Computed values

According to DFT (r2SCAN), As$_{4}$In$_{5}$Sb in I$\bar{4}$m2 (+1.6% uniaxial strain parallel to [001]) (remark: without LO-TO splitting) has a highest zone-center phonon of 222 cm⁻¹.

According to PET-MAD-S 1.6 (machine-learned potential), FrPdH in Cmcm (remark: without LO-TO splitting) has a highest zone-center phonon of 1500 cm⁻¹.

According to DFT (PBEsol), NiAg2 in I4/mmm (remark: without LO-TO splitting) has a highest zone-center phonon of 219 cm⁻¹.

At the GFN1-xTB (tight binding) level, alpha-Ti in P6$_{3}$/mmc (+0.5% uniaxial strain parallel to [11$\bar{2}$0]) (remark: without LO-TO splitting) shows a highest zone-center phonon of 306 cm⁻¹.

According to DFT (r2SCAN), AgCdIn$_{2}$Pt$_{2}$ in P$\bar{4}$m2 (remark: without LO-TO splitting) has a highest zone-center phonon of 163 cm⁻¹.

At the DFT (PBEsol) level, AlHI in Immm (remark: without LO-TO splitting) shows a highest zone-center phonon of 3952 cm⁻¹.

At the DFT (PBEsol) level, Al$_{3}$Cu$_{2}$Y in P6/mmm (remark: without LO-TO splitting) shows a highest zone-center phonon of 472 cm⁻¹.

At the hybrid DFT (HSE06) level, CoHf$_{2}$ in P$\bar{3}$m1 (remark: doubtful; without LO-TO splitting) shows a highest zone-center phonon of 176 cm⁻¹.

At the DFT (r2SCAN) level, Sc2RuIn in P4/mmm (at 1.5 GPa) (remark: without LO-TO splitting) shows a highest zone-center phonon of 303 cm⁻¹.

At the DFT (PBEsol) level, Ir$_{2}$Si$_{3}$Ti$_{3}$ in P$\bar{6}$2m (remark: without LO-TO splitting) shows a highest zone-center phonon of 454 cm⁻¹.

According to DFT (PBEsol), Hg$_{4}$Se$_{2}$Te$_{3}$Zn in R3m (remark: without LO-TO splitting) has a highest zone-center phonon of 175 cm⁻¹.

According to hybrid DFT (HSE06), 4H-Ge in P63/mmc (-0.8% uniaxial strain along [11-20]) (remark: without LO-TO splitting) has a highest zone-center phonon of 305 cm⁻¹. Experimentally, Ge (Fd-3m) has a highest zone-centre phonon of 300 cm⁻¹ (at room temperature, by Raman spectroscopy, on intrinsic Ge).

At the rVV10 level, O$_{3}$Sb$_{2}$ in P2$_{1}$/c (remark: without LO-TO splitting) shows a highest zone-center phonon of 575 cm⁻¹. In the lab, O3Sb2 (Pccn) shows a highest zone-centre phonon of 683.3 cm⁻¹ (powder, Raman).

At the hybrid DFT (HSE06) level, HgNa$_{2}$S$_{4}$Si in I$\bar{4}$2m (remark: without LO-TO splitting) shows a highest zone-center phonon of 534 cm⁻¹.

At the DFT (r2SCAN) level, AuCd-type MoPt (-0.8% equibiaxial strain in (010)) (remark: without LO-TO splitting) shows a highest zone-center phonon of 230 cm⁻¹.

At the DFT (r2SCAN) level, Cu$_{2}$GeHgSe$_{2}$Te$_{2}$ in Fmm2 (remark: without LO-TO splitting) shows a highest zone-center phonon of 242 cm⁻¹.

At the DFT (PBEsol) level, HfZrTa2Ge2 in I4mm (remark: without LO-TO splitting) shows a highest zone-center phonon of 243 cm⁻¹.

According to hybrid DFT (HSE06), Au$_{5}$La in P4/mmm (remark: without LO-TO splitting) has a highest zone-center phonon of 125 cm⁻¹.

According to DFT (PBEsol), CsRbLi2Zn2O4 in C222 (-1% uniaxial strain along [001]) (remark: without LO-TO splitting) has a highest zone-center phonon of 554 cm⁻¹.

At the LDA+SOC level, Fr2NaGaF6 in Fm-3m (remark: without LO-TO splitting) shows a highest zone-center phonon of 490 cm⁻¹.

At the r²SCAN+D3(BJ) level, CaCdF$_{6}$Rb$_{2}$ in Fm$\bar{3}$m (remark: without LO-TO splitting) shows a highest zone-center phonon of 506 cm⁻¹.

At the HSE06+D3(BJ) level, Cu2SiO3 in Cmc21 (-0.8% biaxial strain in the (100) plane) (remark: without LO-TO splitting) shows a highest zone-center phonon of 1170 cm⁻¹.

According to PET-OMat-S (machine-learned potential), Ag$_{3}$Zn$_{4}$ in I4/mmm (remark: without LO-TO splitting) has a highest zone-center phonon of 165 cm⁻¹.

At the DFT (PBEsol) level, Al$_{2}$MgO$_{6}$Si in R$\bar{3}$ (remark: without LO-TO splitting) shows a highest zone-center phonon of 786 cm⁻¹.